DFT-PBEsol run on MgAl₂O₄ spinel finished: volume = 9.5 Å³/atom [expt.: volume = 9.42 Å³/atom (diffraction)]
PET-OMat-S (machine-learned potential) run on Ta2WMo2 (Fmmm) finished: volume = 16.7 Å³/atom
PET-OMAD-S (machine-learned potential) run on Ga5As4Sb (Imm2) finished: volume = 23.8 Å³/atom
SevenNet-l3i5 (machine-learned potential) run on Au (Fm-3m) finished: volume = 18.1 Å³/atom [expt.: volume = 16.96 Å³/atom (diffraction)]
PET-OMAD-S (machine-learned potential) run on Al₂AsN (P4/mmm, no. 123) finished: volume = 13.6 Å³/atom
SevenNet-0+D3(BJ) (machine-learned potential) run on Sr₂PbSnO₆ (C2/m, no. 12) finished: volume = 14.3 Å³/atom
DFT-PBE run on TaVP₂ (Imm2, no. 44) finished: volume = 14.7 Å³/atom
PET-MAD-S 1.6 (machine-learned potential) run on orthorhombic PtGe finished: volume = 16.4 Å³/atom [expt.: volume = 16.14 Å³/atom (diffraction)]
r²SCAN+rVV10 run on NbWS₄ (C2/m, no. 12) finished: volume = 18.9 Å³/atom
DFT-r2SCAN run on 2H-BaCoO₃ finished: volume = 13.0 Å³/atom [expt.: BaCoO3 (P-6m2): volume = 13.11 Å³/atom (diffraction)]
DFT-PBEsol run on Ti₂Ni₂GeSi (P2₁/m, no. 11) finished: volume = 13.2 Å³/atom
EAM (force field) run on CuZr₂ (C2/m, no. 12) finished: volume = 19.5 Å³/atom [expt.: CuZr2 (I4/mmm): volume = 19.33 Å³/atom (diffraction)]